Computed values

| compound | symmetry | system | method | remark | result | expt. |
|---|---|---|---|---|---|---|
| Ba2CuF6 | Cmce | - | optPBE-vdW | - | largest atomic spin magnetic moment 0.698 μ_B | - |
| hexagonal Fe₂CuAgO₄ | P6̄m2 | - | DFT (r2SCAN) | - | largest atomic spin magnetic moment 4.053 μ_B | - |
| hexagonal NiCeAs | P6̄m2 | - | PBEsol+SOC | - | largest atomic spin magnetic moment 0.433 μ_B; max. abs. orbital moment on a single atom 0.244 μ_B | - |
| monoclinic IrCs₄O₄ | C2/m | - | PBEsol+SOC | - | largest atomic spin magnetic moment 1.318 μ_B; max. abs. orbital moment on a single atom 0.127 μ_B | - |
| ZnBi2MnO6 | R3 | - | r2SCAN+rVV10 | - | largest atomic spin magnetic moment 2.599 μ_B | - |
| orthorhombic yttrium nickelate(0 0 1) | - | slab thickness = 10.3 Å | hybrid DFT (HSE06) | - | largest atomic spin magnetic moment 1.067 μ_B | - |
| BaCoTe2O8 | C2/m | - | PBEsol+U | - | largest atomic spin magnetic moment 2.725 μ_B | - |
| cubic MnTlCs₂Cl₆(1 1 0) | Fm3̄m | slab thickness = 7.5 Å | DFT (r2SCAN) | - | largest atomic spin magnetic moment 3.743 μ_B | - |
| trigonal MnBaP₂Se₈(112̄0) | P3̄ | slab thickness = 9.1 Å | HSE12s | - | largest atomic spin magnetic moment 4.227 μ_B | - |
| rhombohedral CrMgO₃(101̄1) | R3̄ | slab thickness = 8.2 Å | hybrid DFT (HSE06) | - | largest atomic spin magnetic moment 2.458 μ_B | - |
| Mn3WO6 | R-3 | - | PBEsol+SOC | not the ground state | largest atomic spin magnetic moment 4.388 μ_B; max. abs. orbital moment on a single atom 0.035 μ_B | Mn3WO6 (Ni3TeO6-type, R3): ordered moment 4.4 μB (for Mn, 5 K, neutron powder diffraction) |
| clinopyroxene manganese metagermanate(0 0 1) | - | slab thickness = 10.3 Å | DFT-PBEsol | not the ground state | largest atomic spin magnetic moment 4.252 μ_B | - |